{"formula": "Hf2Zr2CN3", "sg": "Cmmm", "xc": "GGA-PBE", "crystal density [g cm⁻³]": 10.15, "mean NN distance [Å]": 2.289, "lattice parameter a [Å]": 6.500, "cell length b [Å]": 9.191, "unit cell dimension c [Å]": 3.249, "mean interatomic distance between hafnium and its 6 nearest neighbouring atoms [Å]": 2.298}
{"formula": "anti-NiAs-type NbN", "xc": "PET-OMat-S (machine-learned potential)", "formation energy from the elements [eV atom⁻¹]": -1.07, "experiment": "NbN (phase not stated): formation enthalpy -236.4 kJ/mol (298.15 K)"}
{"formula": "(100) ordered KCl0.6Br0.4 surface", "sg": "C2/m, No. 12", "case": "6.6 Å film", "xc": "PET-MAD-S 1.6 (machine-learned potential)", "surface energy γ [J m-2]": 0.45}
{"formula": "CsMn2P2 (cesium manganese phosphide)", "sg": "I4/mmm, No. 139", "xc": "GGA-PBE", "formation energy from the elements [eV atom⁻¹]": -0.50}
{"formula": "Hg3SeTe2", "sg": "I-4m2, No. 119", "case": "arsenic-for-selenium substitution (As(Se)), 1 in 5", "xc": "PBE+D3(BJ)", "remark": "doubtful: it includes the strain energy of another functional's geometry", "substitutional energy [eV]": 1.02}
{"formula": "Cd2ZnSe3 (cadmium zinc selenide)", "sg": "P3m1, No. 156", "case": "magnesium-for-zinc substitution (Mg(Zn)) (site 2 of 2), 1 in 6", "xc": "GGA-PBEsol", "lattice parameter a [Å]": 4.194, "unit cell dimension c [Å]": 20.71, "mean dopant–neighbour distance over the 4 closest atoms [Å]": 2.607, "relative change in mean atomic volume [%]": 0.862}
{"formula": "(010) PdSeS surface", "sg": "P21/c, No. 14", "case": "8.6 Å film", "xc": "GGA-PBEsol", "surface energy γ [J m-2]": 0.62}
{"formula": "3R-WS2", "sg": "R3m", "case": "sheet, 5 layers", "xc": "LDA", "remark": "doubtful", "IP [eV]": 4.77, "experiment": "WS2 (R3m): ionisation energy 5.74 eV (film, 1 layer)"}